Simulation summary

crystal; space group; system; theory; remark; highest Γ-point phonon frequency [cm^-1]; measured
hexagonal magnesium diboride; -; +4.5% uniaxial strain along [1-100]; r2SCAN meta-GGA; without LO-TO splitting; 697; -
monoclinic ZrO2; P21/c; -; MACE-MPA-0 (machine-learned potential); without LO-TO splitting; 683; highest zone-centre phonon 753 cm⁻¹ (monoclinic, powder, Raman spectroscopy)
AuScCl4; C2/m; at 3 GPa; PBE+D3(BJ); without LO-TO splitting; 322; -
L21 Rh2CuSn; -; +2.4% biaxial strain in the (001) plane; MACE-MPA-0 (machine-learned potential); without LO-TO splitting; 181; -
GaInPSb; Pmm2; -2% biaxial strain in the (001) plane; PET-OMAD-S (machine-learned potential); without LO-TO splitting; 308; -
GeTiO3; R-3; -; DFT (PBEsol); without LO-TO splitting; 677; -
tungsten trioxide; P-42_1m; +0.5% uniaxial strain along [110]; DFT (PBEsol); without LO-TO splitting; 1034; -
Ni5Cd4Ga; P4/m; -; PET-OMat-S (machine-learned potential); without LO-TO splitting; 232; -
HfSeTe; -; 2D slab; DFT (PBE); without LO-TO splitting; 204; -
Zr2HfN3; P-3m1; -; MACE-MPA-0 (machine-learned potential); without LO-TO splitting; 481; -
W3PtS2Se6; P3m1; -; GFN1-xTB (tight binding); without LO-TO splitting; 420; -
In2GaP3; I-4m2; -1% biaxial strain in the (110) plane; PET-MAD-S 1.6 (machine-learned potential); without LO-TO splitting; 347; -